At the DFT-PBE level, β-Ga2Se3 (-0.5% biaxial strain in the (100) plane) shows a unit-cell parameter a of 6.818 angstrom, a cell parameter along the b axis of 11.92 angstrom, a lattice constant c of 6.740 angstrom, a calculated density of 4.812 g/cm³, a mean nearest-neighbour distance of 2.423 angstrom and a shortest center-to-vertex distance in the Se coordination polyhedron of 2.376 angstrom. When Ga2Se3 (Cc) is measured, a = 6.661, b = 11.652, c = 6.649 Å (X-ray powder diffraction, on the paper's own axes).
According to GFN1-xTB (tight binding), 6H-SiC (+2.4% biaxial strain in the (11-20) plane) has an E_strain of 17.90 meV per atom and a mean in-plane stress (negative in compression) of 10.26 GPa.
At the SCAN level, orthorhombic Cu3Sb (Pmmn, no. 59) (on the lattice of Ni3Sb) shows a density of electronic states g(E) within roughly 0.2 eV on either side of the Fermi level of 0.135 states/eV per atom.
According to PBE+D3(BJ), LiInO2 (I41/amd) (-1.2% biaxial strain in the (001) plane) has a computed energy band gap of 1.7 eV. In the lab, LiInO2 (I41/amd) shows an optical gap of 4.0 eV (from a Tauc plot, at an unstated temperature, by diffuse reflectance, on a powder).
According to MS2, defect chalcopyrite HgGa2Se4 (I-4, no. 82) (+1.5% uniaxial strain along [001], other dimensions held) has a hole effective mass mh* harmonically averaged over directions of 0.277 m_e.
According to PBE+D3, cubic Zn3P2 (Pn-3m, no. 224) has a density of electronic states g(E) within roughly 0.2 eV on either side of the Fermi level of 0.115 states/eV per atom.
According to DFT-PBEsol, tetragonal TiAl3 (I4/mmm, no. 139) (on the lattice of VAl3) has a lowest zone-center optical phonon frequency (negative if imaginary) of 231.3 cm^-1.
According to PET-MAD-S 1.6 (machine-learned potential), BaPtAl (P-6m2) has an atomic volume of 27 Å^3/atom.
According to PET-OMAD-S (machine-learned potential), KYCu10 (P6/mmm) has a c44 of 45.21 GPa.
According to HSE06@PBE, Cs2Pb2Br5I (Cmmm) (+0.8% biaxial strain in the (010) plane) has a computed energy band gap of 2.1 eV.
At the DFT-PBE level, an ultrathin sheet of GaN shows an EA of 3.1 eV.
At the PET-OMat-S (machine-learned potential) level, Zr2VCN2 (P-3m1) shows a c44 of 166.2 GPa, a Poisson's ratio (Hill) of 0.239, a polycrystalline longitudinal sound velocity of 7.901 km s⁻¹, a vt (polycrystal) of 4.629 km s⁻¹ and a Debye temperature from elastic constants of 679.6 K.
According to DFT-PBEsol, trigonal K3NaCr2O8 (-1% biaxial strain in the (10-10) plane) has a lattice constant c of 7.410 angstrom, a calculated density of 2.851 g/cm³, a mean nearest-neighbour distance of 1.907 angstrom, a shortest center-to-vertex distance in the Cr coordination polyhedron of 1.626 angstrom, a d_max from Cr to its first coordination shell of 1.655 angstrom and an out-of-plane strain normal to (10-10) of 0.681 %. Experimentally, unstrained K3NaCr2O8 (hexagonal, P-3m1) has a density of 2.767 g/cm³. Experimentally, unstrained K3NaCr2O8 (P-3m1) has a = 5.857, c = 7.521 Å (diffraction).
At the DFT-PBE level, L12 NiPt3 (Pm-3m) (remark: not the ground state) shows a density of electronic states g(E) within roughly 0.2 eV on either side of the Fermi level of 1.651 states/eV per atom, a ⟨vF⟩ of 2.860 10⁵ m/s, a spin polarisation near the Fermi level of -44.31 % and a largest local spin magnetic moment μ_spin of 0.767 Bohr magnetons.
According to DFT-PBEsol, PbZrO3 (Amm2) has a d_max from Pb to its first coordination shell of 2.642 angstrom.
At the SevenNet-l3i5+D3(BJ) (machine-learned potential) level, trigonal CaMg2Sb2 (P-3m1, no. 164) shows a bulk modulus of 44 GPa.
According to DFT (LDA), monoclinic HMnO2 (P21/c, no. 14) (+3% uniaxial strain along [100]) has a density of electronic states g(E) within roughly 0.4 eV on either side of the Fermi level of 0.433 states/eV per atom, a spin polarisation near the Fermi level of -90.16 %, a largest local spin magnetic moment μ_spin of 1.875 Bohr magnetons, an E_strain of 6.410 meV per atom and a tension-positive uniaxial stress of 10.35 GPa.
According to DFT (LDA), MnPtS2 (P-3m1) (remark: not the ground state) has a formation enthalpy of -0.3 eV atom⁻¹.
According to rev-vdW-DF2, trigonal ScGe2SbTe5 (P3m1, no. 156) has an atomic volume of 29 Å^3/atom.
According to GW (G0W0 from PBEsol), rhombohedral Mg2TiGeO6 (R3, no. 146) has a computed minimum direct band gap of 5.495 eV.
At the DFT-r2SCAN level, tetragonal PdS (P42/mmc, no. 131) shows a Voigt–Reuss–Hill shear modulus of 21.47 GPa, a VRH-averaged elastic modulus E of 60.43 GPa, a c11 of 156.7 GPa, a c12 of 46.42 GPa, a c13 of 99.83 GPa and a c33 of 243.1 GPa.
According to DFT (LDA), hexagonal WMoS4 (P-6m2, no. 187) (+1.5% biaxial strain in the (0001) plane) has a computed energy band gap of 0.7 eV. Measurements on unstrained WMoS4 (alloy, P63/mmc) find a band gap of 1.4 eV (photoluminescence at ambient conditions).
According to SevenNet-0 (machine-learned potential), Fe4Co3Ni (Cmmm) (+1.5% uniaxial strain along [010]) (remark: doubtful: it relaxed to a cell whose proportions differ from the given one's by over 8%) has an atomic volume of 12 Å^3/atom.
At the HSEsol level, tetragonal TiO2 (P42/nmc, no. 137) (at 8 GPa) shows a computed energy band gap of 3.8 eV. Experimentally, TiO2 (anatase, I41/amd) at ambient pressure has a band gap of 3.2 eV.
At the DFT-PBEsol level, wurtzite InP (remark: without LO-TO splitting) shows a highest Γ-point phonon frequency of 329 cm^-1. In experiments on InP (zinc blende (B3), F-43m), the highest zone-centre phonon is 306.9 cm⁻¹ (confocal micro-Raman).
At the DFT-PBE level, tetragonal Ba3Zr2SnO9 (P4/mmm, no. 123) shows an electron effective mass of 0.43 m_e.
At the rSCAN level, hexagonal V3S4 (P63/m, no. 176) (+1.6% uniaxial strain along [11-20]) shows a density of electronic states g(E) within roughly 0.4 eV on either side of the Fermi level of 0.511 states/eV per atom.
According to DFT-HSE06, cubic HfO2 (Fm-3m) has a computed energy band gap of 5.5 eV. In experiments on HfO2 (phase not stated), the band gap is 5.6 eV (approximate, gate dielectric).
At the GLLB-SC level, HfTiGe2O8 (Pm) (+2.4% uniaxial strain along [010]) (remark: doubtful) shows an electron effective mass of 7.76 m_e.
At the MACE-MPA-0 (machine-learned potential) level, rhombohedral LuAlO3 (R-3c, no. 167) shows an atomic volume of 10 Å^3/atom.
According to SevenNet-l3i5 (machine-learned potential), NiAs-type MnTe (-3% biaxial strain in the (0001) plane, other dimensions held) (remark: doubtful: it relaxed to a cell whose proportions differ from the given one's by over 8%) has an E_strain of 16.87 meV per atom and a mean in-plane stress (negative in compression) of -4.151 GPa.
According to DFT (LDA), TiSnSe4 (P3m1) has a formation enthalpy of -0.7 eV atom⁻¹.